Calculated properties

Cs3ScTa2O8 [P-3m1]
functional: r2SCAN meta-GGA
in-plane (ab) hole effective mass: 4.3 m₀
hole mass parallel to the c-axis: 3.2 m₀

tetragonal PrMn2Si2 [I4/mmm, tetragonal]
functional: r2SCAN meta-GGA
average volume per atom: 18 Å³ per atom
measured: volume = 17.05 Å³/atom (diffraction)

tetragonal U2Tc3Si5 [P4/mnc, tetragonal]
functional: r2SCAN meta-GGA
modulus of the U atomic spin moment with SO coupling: 1.84 Bohr magnetons

double perovskite Sr2CaUO6
functional: r2SCAN meta-GGA
energy above the convex hull: 0.0 meV/atom
cohesive energy per atom: 6.21 eV/atom
density: 5.98 g/cc
ΔH_f (incl. SOC): -3.422 eV/atom